Within PET-OMat-S (machine-learned potential), Ge2 Ir1 Ni3 Si2 (space group Pm) (+4.5% biaxial strain parallel to (100)) is found to have an E_strain of 29.05 meV per atom and a mean in-plane normal stress in the tension-positive convention of 7.225 GPa.
Within MACE-MPA-0+D3(BJ) (machine-learned potential), Pb3HfTi2O9 (space group Cm) is found to have a G_VRH of 30.10 GPa, a Hill-averaged Young's modulus of 82.00 GPa, a νH of 0.362, a longitudinal wave velocity of the polycrystalline aggregate of 4.012 km/s, an isotropic aggregate VS of 1.865 km/s and a Debye temperature (elastic) of 263.9 K.
L12 NbCo₃ (P = 7.5 GPa) was studied in DFT (PBEsol), where its second-order elastic constant C44 equals 201.4 GPa, its νH equals 0.271, its longitudinal wave velocity of the polycrystalline aggregate equals 7.181 km/s, its isotropic aggregate VS equals 4.025 km/s and its Debye temperature (elastic) equals 596.3 K.
Within DFT (PBEsol), O9 Pr2 Ta2 (space group C2/m) (remark: doubtful) is found to have an average DOS within approximately ±0.4 eV of the Fermi level of 0.609 states/eV per atom and a spin polarization around the Fermi energy of 99.34 %.
AlNbO₄ (aluminum niobate) (space group P4̄m2) (P = 10 GPa) was studied in vdW-DF (remark: doubtful), where its hole effective mass mh* harmonically averaged over directions equals 1.109 m_e.
Al4 Mo2 Ni1 Rh1 (space group R3̄m) was studied in DFT-LDA (remark: without LO-TO splitting), where its highest phonon wavenumber at q = 0 (without LO–TO splitting) equals 364 cm⁻¹.
ordered Ta₀.₅Nb₀.₅Ru (space group I4/mmm) (P = 10 GPa) was studied in DFT (PBE), where its relative volume change equals -3.697 %.
Mo3 P2 Ru3 (space group Pm) was studied in DFT (PBEsol), where its ΔEf equals -0.17 eV atom⁻¹.
Within optB86b-vdW, Co1 Fe1 Ni2 (space group Pmm2) (ε_[001] = -0.5%, uniaxial) is found to have an average DOS within approximately ±0.2 eV of the Fermi level of 1.037 states/eV per atom, a mean Fermi velocity ⟨vF⟩ of 2.614 10⁵ m/s, a spin polarization around the Fermi energy of -66.94 %, a maximum atom-resolved spin moment of 2.563 μ_B, an E_strain of 0.198 meV per atom and a uniaxial stress (+ tensile, − compressive) of -1.231 GPa.
Within SCAN, N8 W3 (space group Cmmm) (+1% biaxial strain parallel to (100)) is found to have a calculated band gap of 0.00 eV.
Within DFT (PBEsol), C1 Mo1 S1 Zr1 (space group P6̄m2) (+0.5% biaxial strain parallel to (0001)) is found to have a volume of 14.0 Å^3/atom.
ordered Cs₀.₅Rb₀.₅Cl (space group P4/mmm) ((001)-plane biaxial strain: +2%, cell clamped out of plane) was studied in RPBE, where its average electron effective mass equals 0.38 m_e.
ScTiN2 (space group P-3m1) was studied in PW91, where its average DOS within approximately ±0.4 eV of the Fermi level equals 0.261 states/eV per atom.
Within DFT (PBEsol), C4 Co1 Sc3 (space group Immm) (+3% biaxial strain parallel to (001)) is found to have a volume of 11.3 Å^3/atom. Experimentally, unstrained C4 Co1 Sc3 (Immm) has a volume of 11.11 Å³/atom (293 K, diffraction).
Co2 Cs2 O5 Rb2 (space group C2/c) was studied in PBE+U, where its unit-cell parameter a equals 7.269 Å, its lattice parameter b equals 18.14 Å, its unit-cell edge length c equals 7.495 Å and its conventional-cell β equals 105.4 degrees.
ordered MgS₀.₅Se₀.₂₅Te₀.₂₅ (space group Cmmm) was studied in PET-OMAD-S (machine-learned potential), where its G_VRH equals 40.50 GPa and its Hill-averaged Young's modulus equals 100.8 GPa.
Within SevenNet-l3i5 (machine-learned potential), Li1 O6 Pb2 Re1 (space group Fm3̄m) (remark: without LO-TO splitting) is found to have a highest phonon wavenumber at q = 0 (without LO–TO splitting) of 765 cm⁻¹.
La₄Ni₃O₈ (La438) (space group I4/mmm) (+1% biaxial strain parallel to (100)) was studied in DFT (PBE), where its calculated band gap equals 0.00 eV.
Within DFT (PBE), GeO2 (space group Fm-3m) (at 6 GPa) is found to have an average DOS within approximately ±0.2 eV of the Fermi level of 0.044 states/eV per atom and an enthalpy relative to the P6222 phase of 158.3 meV per atom.
O1 Pb2 Se1 (space group P4̄m2) (fixed Pb₂OS cell) was studied in rVV10, where its lowest q = 0 optical phonon frequency ν_opt (minus sign if imaginary) equals -123.2 cm⁻¹.
Co4 Fe3 Pt1 (space group Cmmm) (ε_[001] = +1.2%, uniaxial) was studied in MACE-MPA-0 (machine-learned potential), where its E_strain equals 0.632 meV per atom and its uniaxial stress (+ tensile, − compressive) equals 1.445 GPa.
Within AM05, hexagonal-diamond Ge (space group P63/mmc) (+3.6% shear strain between [11-20] and [0001]) is found to have an E_strain of 3.522 meV per atom and a τ_shear of 1.317 GPa.
ordered GaTe₀.₂₅Se₀.₇₅ (space group P3m1) (+0.8% biaxial strain parallel to (0001)) was studied in PBE+D3(BJ), where its unit-cell parameter a equals 3.888 Å, its unit-cell edge length c equals 15.90 Å, its crystal density equals 5.132 g/cm³, its average nearest-neighbor distance equals 2.491 Å, its shortest Ga–X distance (X in the first shell) equals 2.438 Å and its maximum distance from Ga to its first-shell neighbors equals 2.626 Å.
Within GFN1-xTB (tight binding), Al4P3As (space group P-4m2) is found to have a second-order elastic constant C44 of 46.29 GPa, a νH of 0.282, a Vickers hardness (empirical model) of 5.355 GPa, a longitudinal wave velocity of the polycrystalline aggregate of 6.617 km/s, an isotropic aggregate VS of 3.647 km/s and a Debye temperature (elastic) of 435.4 K.